First-principles data

Cs2MgH4 (I4/mmm, no. 139), +0.8% uniaxial strain along [100]
functional: HSE06
atomic volume: 19.9 Å^3/atom
lab value: unstrained Cs2MgH4 (Pnma): volume = 23.59 Å³/atom (diffraction)

Be2SnSiAs4 (I-4, no. 82)
functional: HISS
K_0: 81 GPa

Au8MnCu3 (C2/m, no. 12)
functional: PBEsol+DMFT
largest long-lived d-shell local moment in the paramagnetic state: 3.836 μB
largest instantaneous d-shell magnetic moment: 3.928 μB

Fe2CoSn3 (Cmmm, no. 65)
functional: r2SCAN
remark: without LO-TO splitting
highest phonon wavenumber at q = 0 (without LO–TO splitting): 266 1/cm

Hg3Zn5S7Se (P3m1)
functional: r2SCAN
atomic volume: 22.2 Å^3/atom

K2BaMoWO8 (R3m, no. 160)
functional: r2SCAN
theoretical band-gap energy: 5.03 eV

Pb2Sn2ZnTe5 (P3m1, no. 156)
functional: HSE06
atomic volume: 33.3 Å^3/atom

RbCu4P3 (R-3m, no. 166)
functional: LDA
atomic volume: 16.9 Å^3/atom